DFT results

formula & symmetry & case & functional & remark & result & experiment \\
\hline
LaNiRhZn & No. 160 & - & HSE03 & - & calculated band gap 0.00 eV & - \\
CHf2N & No. 59 & - & PET-MAD-S 1.6 (machine-learned potential) & - & volume 12.1 Å^3/atom & - \\
Cd2MgS2Se2Zn & No. 6 & - & DFT-PBEsol & doubtful & low-frequency dielectric constant 9.3 & - \\
cubic BaF2 & No. 225 & -2% biaxial strain in the (001) plane & PBE0 & - & calculated band gap 9.70 eV & unstrained BaF2 (cubic fluorite, Fm-3m): band gap = 11.0 eV \\
Al2CuMn & No. 123 & - & HISS & - & calculated band gap 0.00 eV & - \\
BaBiO6SbSr & No. 8 & - & HLE17 & - & calculated band gap 2.39 eV & - \\
TiIrGeSi & Cmmm & - & DFT (r2SCAN) & - & volume 14.4 Å^3/atom & - \\
NiCu2Zn & Fm-3m & - & hybrid DFT (HSE06) & - & ΔHf -0.03 eV per atom & - \\
Fe3Ni2Ta & No. 42 & - & PBEsol+SOC & - & magnetic moment per atom 1.24 μ_B/atom & - \\
Ti3Ta3Al2C4 & P3m1 & - & DFT-PBEsol & - & calculated band gap 0.00 eV & - \\
As3BiCa2Sr2Zn2 & No. 8 & - & DFT (r2SCAN) & - & ΔHf -1.09 eV per atom & - \\
Sr2Ag2MgO2Se2 & I4/mmm & - & DFT-PBEsol & doubtful & orientationally averaged electronic relative permittivity εr,∞ 6.965; direction-averaged n(0) 2.639 & - \\
CsI2 & C2/m & +1% biaxial strain in the (100) plane & DFT-PBEsol & without LO-TO splitting & highest phonon wavenumber at q = 0 (without LO–TO splitting) 159 cm^-1 & - \\
ILi6O5Sb & No. 216 & on the lattice of Li6PO5I & DFT-PBEsol & - & low-frequency dielectric constant 8.9 & - \\
Li4PbSb2 & No. 166 & - & DFT-PBEsol & - & C13 22.14 GPa; C33 56.37 GPa; C44 18.46 GPa; Hill-averaged Poisson ratio 0.235; longitudinal wave speed cL in a polycrystal 3.514 km/s; vt (polycrystal) 2.068 km/s & - \\
CHf3Pb & No. 63 & - & MACE-MPA-0 (machine-learned potential) & - & incompressibility 141 GPa & - \\
Al3P2As & P3m1 & at 1 GPa & hybrid DFT (HSE06) & - & calculated band gap 2.03 eV & - \\
Cl3CsLi2 & No. 71 & on the lattice of Li2TlCl3 & hybrid DFT (HSE06) & without LO-TO splitting & highest phonon wavenumber at q = 0 (without LO–TO splitting) 365 cm^-1 & - \\
Ag3NbS2SeTe & No. 8 & -2% biaxial strain in the (001) plane & HISS & - & calculated Eg (direct) 2.701 eV & - \\
HgSe & No. 160 & - & DFT-PBEsol & - & lowest zone-center optical phonon frequency (negative if imaginary) 20.44 cm^-1; directionally averaged lattice thermal conductivity κL at room temperature 1.042 W m-1 K-1; κL (⊥ c, 300 K) 0.972 W m-1 K-1; phonon thermal conductivity along the c-axis at room temperature 1.180 W m-1 K-1; isotropic average of the lattice thermal conductivity tensor at room temperature in the absence of isotopic disorder 1.044 W m-1 K-1 & HgSe (F-43m): thermal conductivity = 0.01 W/(cm K) (300 K, lattice part), thermal conductivity = 1 W/(m K) (300 K) \\
AuCuMg2 & No. 123 & - & HISS+SOC & - & mean density of states in a window of roughly ±0.2 eV centred on EF 0.238 states/eV per atom; average electron speed at the Fermi level 12.74 10⁵ m/s & - \\
Pd2AgZn & Fm-3m & at 16 GPa & hybrid DFT (HSE06) & - & mean density of states in a window of roughly ±0.2 eV centred on EF 0.119 states/eV per atom & - \\
AsIn4PSb2 & No. 82 & +2% uniaxial strain along [001], other dimensions held & DFT (r2SCAN) & - & ΔE vs. the undeformed cell 2.855 meV per atom; σ (uniaxial, tension positive) 1.468 GPa & - \\
Ruddlesden-Popper Ba2ZrO4 & I4/mmm & -4.5% biaxial strain in the (001) plane & DFT (r2SCAN) & - & a-axis length 4.007 angstrom; cell length c 13.94 angstrom; crystallographic density Dx 6.377 g/cc; average distance from each atom to its closest neighbor 2.254 angstrom; minimum first-shell distance around Zr 2.004 angstrom; longest Zr bond length in the first coordination shell 2.174 angstrom & unstrained Ba2ZrO4 (I4/mmm): a = 4.205, c = 13.587 Å (diffraction) \\
AsN2SiTi4 & No. 187 & - & hybrid DFT (HSE06) & - & ΔHf -1.31 eV per atom & - \\
Ca3O8V2 & No. 12 & - & hybrid DFT (HSE06) & - & calculated band gap 5.17 eV & Ca3O8V2 (R3c): optical gap = 3.5 eV (fundamental absorption boundary, optical absorption) \\
As3Ga5N2 & No. 160 & - & DFT-PBEsol & without LO-TO splitting & highest phonon wavenumber at q = 0 (without LO–TO splitting) 602 cm^-1 & - \\
Al2As4BGa & No. 156 & - & DFT (LDA) & - & volume 20.1 Å^3/atom & - \\
AsGaS4 & No. 82 & on the lattice of InAsS4 & hybrid DFT (HSE06) & - & calculated Eg (direct) 3.286 eV & - \\
BHg2LiSe4 & No. 82 & +1.5% biaxial strain in the (001) plane & WC & - & volume 23.0 Å^3/atom & - \\
Li4RaSb2 & R-3m & - & r²SCAN+rVV10 & - & ΔHf -0.88 eV per atom & - \\
AlKS4Zn2 & No. 121 & - & DFT-PBEsol & - & ΔHf -0.92 eV per atom & - \\